Simulation summary

| crystal | space group | case | functional | remark | ω<sub>max</sub>(Γ) [1/cm] | measured |
|---|---|---|---|---|---|---|
| TaW<sub>3</sub> | Cmmm | - | EAM (force field) | without LO-TO splitting | 222 | - |
| Mg<sub>5</sub>Zn<sub>2</sub>O<sub>7</sub> | C2/m | +4.5% strain along [010], no Poisson relaxation | DFT (PBEsol) | without LO-TO splitting | 558 | - |
| marcasite-type ruthenium diphosphide | - | - | DFT (PBEsol) | without LO-TO splitting | 509 | - |
| Cs<sub>2</sub>Pb<sub>2</sub>ClBr<sub>5</sub> | Fmm2 | - | DFT (PBEsol) | without LO-TO splitting | 186 | - |
| HfZrSe4 | P-3m1 | +1.2% shear strain between [1-100] and [11-20] | PET-OMAD-S+D3(BJ) (machine-learned potential) | without LO-TO splitting | 271 | - |
| TaRuCoAl | P4mm | under biaxial strain of +1.5% in the (001) plane | PET-OMAD-S (machine-learned potential) | without LO-TO splitting | 380 | - |
| Pb<sub>4</sub>ZnSe<sub>5</sub> | I4/mmm | - | PET-OMat-S (machine-learned potential) | without LO-TO splitting | 203 | - |
| chalcopyrite ZnGeP2 | I-42d | +1.5% uniaxial strain along [001] | DFT (PBEsol) | without LO-TO splitting | 382 | unstrained ZnGeP2 (I-42d): highest zone-centre phonon 399 cm⁻¹ (optical phonon spectroscopy) |
| HfNiSi | F-43m | - | PW91 | without LO-TO splitting | 307 | - |
| HfGeSi<sub>2</sub>O<sub>8</sub> | Pmmm | - | SevenNet-0 (machine-learned potential) | without LO-TO splitting | 925 | - |
| LaB<sub>2</sub> | I4/mmm | - | r2SCAN meta-GGA | without LO-TO splitting | 1121 | - |
| HfPtS<sub>4</sub> | P2/m | (100) plane strained biaxially by +2.4%, remaining dimensions unchanged | PBE+D3(BJ) | without LO-TO splitting | 334 | - |
| TiSi (titanium monosilicide) | Cmmm | under biaxial strain of +0.75% in the (001) plane | DFT (PBE) | without LO-TO splitting | 351 | - |
| Lu<sub>2</sub>Si<sub>2</sub>O<sub>7</sub> (lutetium pyrosilicate) | C2/m | - | DFT (PBE) | without LO-TO splitting | 1061 | - |
| In<sub>2</sub>GaNAs<sub>2</sub> | P3m1 | - | DFT (PBEsol) | without LO-TO splitting | 551 | - |
| gamma-TiCu | P4/nmm | under 6 GPa pressure | DFT (PBE) | without LO-TO splitting | 316 | - |